Formula; Space group; Case; measured; Method; Computed smallest direct gap [eV]
tetragonal SrTiO3; I4/mcm; -; band gap = 3.26 eV (perovskite, single crystal, 3 K, optical absorption); HSE06 hybrid DFT; 3.356
Cd₄HgSe₂Te₃; R3m; -; -; HSE06 hybrid DFT; 0.736
Ba₃O₅Sn; P-43m; -; -; GW (G₀W₀@HSE06); 3.205
Y2TaNbO8; Pnc2; at 12 GPa; -; TPSS; 3.339